Computed values

## BaPbRhGe2 (No. 42)
PET-OMat-S (machine-learned potential) results
G_VRH: 27.99 GPa
E_VRH: 73.34 GPa
Voigt-Reuss-Hill Poisson ratio ν_VRH: 0.310
aggregate compressional wave velocity VP: 3.561 km/s
isotropic aggregate VS: 1.867 km/s
Debye temperature from elastic constants: 214.0 K

## copper aluminum ditelluride (No. 6), 2D sheet, 3 monolayers
HISS results
computed lowest direct bandgap: 2.053 eV
measured: bulk CuAlTe2 (I-42d): band gap 2.06 eV

## HfAgGe2(100) slab (No. 129), thickness t = 7.7 Å
HSE results
work function: 4.55 eV

## La2Rh3Ge (No. 166), neutral Ge-site vacancy (V_Ge), 24-atom supercell, elemental reference states
SevenNet-l3i5 (machine-learned potential) results
formation energy: 2.78 eV

## CsRbH2Cl4(100) slab (No. 97), thickness t = 7.2 Å
r²SCAN results
specific surface energy: 0.11 J/m^2

## Ga10AlInSb8As4 (No. 1)
PET-OMat-S (machine-learned potential) results
bulk modulus B0: 47 GPa

## Hf3NbS8 (No. 164), P dopant on a S site (P_S) (site 3 of 4), 1 of 24 replaced
r2SCAN+D3(BJ) results
lattice constant a: 3.567 Å
lattice parameter c: 23.34 Å
mean dopant-site bond length (CN = 3): 2.541 Å
change in average atomic volume: -0.758 %

## Ti6PdAu (Pm-3), neutral Pd vacancy, 32-atom cell
r²SCAN results
average nearest-neighbor outward relaxation at the defect site: 0.049 Å
largest displacement magnitude among host-lattice atoms: 0.053 Å

## Hf5ZrCO2 (Cm)
r²SCAN results
cell volume per atom: 15.7 Å3/atom

## MoPt (P4/mmm), (101) surface, 11.3 Å film
HSE results
work function: 5.08 eV

## Pb4SnTe5 (No. 139)
r2SCAN+rVV10 results
computed lowest direct bandgap: 0.699 eV
measured: Pb0.8Sn0.2Te (alloy, Fm-3m): band gap 0.21 eV (300 K, p-type, electrolyte contact, near-surface region, capacitance-voltage extrapolation)

## KRhTe2(10-10) slab (No. 164), thickness t = 17.7 Å
r2SCAN+D3(BJ) results
IP: 4.14 eV

## TiCoSi (No. 189), Ag dopant on a Ti site (Ag_Ti), 1 of 9 replaced
GGA-PBEsol results
remark: doubtful: the average over energy may be far from the value at the Fermi level itself, and can even change the other way
density of states within about 0.4 eV of the Fermi energy: 0.725 states/eV per atom

## Hf8CN5 (No. 8), neutral O interstitial (O_i), simulation box of 28 atoms
MS-B86bl results
density of states within about 0.4 eV of the Fermi energy: 0.403 states/eV per atom

## KCuS (No. 62), Ni dopant on a Cu site (Ni_Cu), 1 of 8 replaced
GGA-PBEsol results
substitutional energy: 0.75 eV

## Ni3Sn (P63/mmc), Co substituting for Sn, 1 in 6
SevenNet-l3i5 (machine-learned potential) results
substitutional energy: 1.17 eV

## Sc5SnBi4 (No. 87), As dopant on a Bi site (As_Bi), 1 of 12 replaced
r²SCAN results
lattice constant a: 9.415 Å
lattice parameter c: 5.951 Å
mean dopant-site bond length (CN = 6): 2.814 Å
change in average atomic volume: -1.784 %

## ScZn2SbO6 (R3), neutral Zn vacancy (site 2 of 2), 40-atom cell
RS-DDH results
computed largest gap near EF: 3.862 eV
net μ_spin per cell: 2 μ_B
largest atomic spin magnetic moment: 0.260 μ_B

## Mg3GaAlN4 (Cc), neutral Mg vacancy (site 3 of 3), 36-atom cell
DFT-LDA results
remark: doubtful: the moment doesn't fit the electron count, so bands are partly filled on this k-mesh
net μ_spin per cell: 0.695 μ_B
largest atomic spin magnetic moment: 0.190 μ_B

## beta-molybdenum disilicide
PBEsol+DMFT results
largest screened d-shell local moment in the paramagnetic phase: 0.000 μ_B
instantaneous d-shell moment (maximum over sites): 1.676 μ_B

## Cs2SbOF5 (I4mm)
GGA-PBEsol results
remark: without LO-TO splitting
highest optical phonon frequency at Γ: 769 cm-1

## Ca6Cu14MgZn2Ag (No. 160)
PET-OMAD-S (machine-learned potential) results
bulk modulus B0: 74 GPa

## Fe2PdPtTe8 (No. 12)
SevenNet-0 (machine-learned potential) results
bulk modulus B0: 44 GPa

## HfCo4Ga3 (No. 123)
TM results
cell volume per atom: 12.3 Å3/atom

## Ti2AgAl3 (No. 65)
r2SCAN+SOC results
cell volume per atom: 16.0 Å3/atom

## Fe4Co (Fmmm), (010) surface, 4.0 Å film
GGA-PBEsol results
work function: 4.91 eV

## TiNiCuAl (No. 216)
GGA-PBEsol results
cell volume per atom: 12.8 Å3/atom

## SrIr2In2 (I4/mmm), Ge substituting for In, 1 in 10
r²SCAN results
density of states within about 0.4 eV of the Fermi energy: 0.504 states/eV per atom

## LuPdAu3 (No. 8)
r²SCAN results
theoretical density: 16.05 g/cm³
average nearest-neighbor distance ⟨dNN⟩: 2.905 Å
lattice constant a: 9.322 Å
b-axis length: 4.107 Å
lattice parameter c: 6.600 Å
conventional unit cell angle β: 134.4 degrees

## RbScTe2(11-20) slab (No. 194), thickness t = 6.4 Å
r2SCAN+D3(BJ) results
IP: 4.22 eV

## YNi2Ga (P63/mmc)
r²SCAN results
lattice constant a: 4.110 Å
lattice parameter c: 8.914 Å

## CuAgAl2S2Te2 (P1)
rSCAN results
effective mass of electrons: 0.18 m₀